{"compound": "LaAs", "space_group": "F-43m", "method": "MACE-MPA-0 (machine-learned potential)", "volume [Å³ per atom]": 39.5, "experiment": "LaAs (Fm-3m): volume 28.72 Å³/atom (diffraction)"}
{"compound": "LaLuO3", "space_group": "C2/m, no. 12", "method": "MACE-MPA-0+D3(BJ) (machine-learned potential)", "volume [Å³ per atom]": 14.2}
{"compound": "MnFePt3Ni3", "space_group": "P-4m2", "system": "-3% biaxial strain in the (001) plane", "method": "r²SCAN", "volume [Å³ per atom]": 12.7}
{"compound": "pyrite-type CdS2", "system": "+3% uniaxial strain along [111]", "method": "optB88-vdW", "volume [Å³ per atom]": 22.1}
{"compound": "Fe5Co3Ni2", "space_group": "Cmmm, no. 65", "system": "-1% biaxial strain in the (001) plane", "method": "GGA-PBEsol", "volume [Å³ per atom]": 10.7}
{"compound": "NaLiNb2O6", "space_group": "R3, no. 146", "system": "-1.6% biaxial strain in the (0001) plane", "method": "PET-OMAD-S+D3(BJ) (machine-learned potential)", "volume [Å³ per atom]": 11.3}
{"compound": "NiBr2", "space_group": "R-3m", "system": "+2.4% biaxial strain in the (0001) plane", "method": "vdW-DF-C09", "volume [Å³ per atom]": 23.0, "experiment": "unstrained NiBr2 (R-3m): volume 24.21 Å³/atom (diffraction)"}
{"compound": "14H-SiC", "system": "-0.8% uniaxial strain along [1-100]", "method": "EDIP (force field)", "volume [Å³ per atom]": 10.3, "experiment": "unstrained SiC (P3m1): volume 10.35 Å³/atom (diffraction)"}
{"compound": "Ag", "space_group": "Fm-3m", "system": "at 2 GPa", "method": "GGA-PBE", "volume [Å³ per atom]": 17.4, "experiment": "Ag (Fm-3m) at ambient pressure: volume 17.06 Å³/atom (diffraction)"}
{"compound": "SbTaC2", "space_group": "P63mc, no. 186", "method": "GGA-PBEsol", "remark": "doubtful: it relaxed to a cell whose proportions differ from the given one's by over 8%", "volume [Å³ per atom]": 17.9}
{"compound": "LiAgCl2", "space_group": "R-3m, no. 166", "method": "PBE+D3", "volume [Å³ per atom]": 21.9}
{"compound": "SnSiO4", "space_group": "Cc, no. 9", "system": "+2.4% uniaxial strain along [010]", "method": "GGA-PBEsol", "volume [Å³ per atom]": 17.2}
{"compound": "Pb3ZrNb2O9", "space_group": "P4/mmm, no. 123", "system": "-1% biaxial strain in the (001) plane", "method": "PET-OMat-S (machine-learned potential)", "volume [Å³ per atom]": 14.0}
{"compound": "GeSi7", "space_group": "Pm", "method": "GFN1-xTB (tight binding)", "volume [Å³ per atom]": 22.3}
{"compound": "InGaPSb", "space_group": "R3m, no. 160", "method": "PET-OMat-S (machine-learned potential)", "volume [Å³ per atom]": 28.4}
{"compound": "Ca3Ga", "space_group": "Fm-3m, no. 225", "system": "at 6 GPa", "method": "r²SCAN+D4", "volume [Å³ per atom]": 25.3}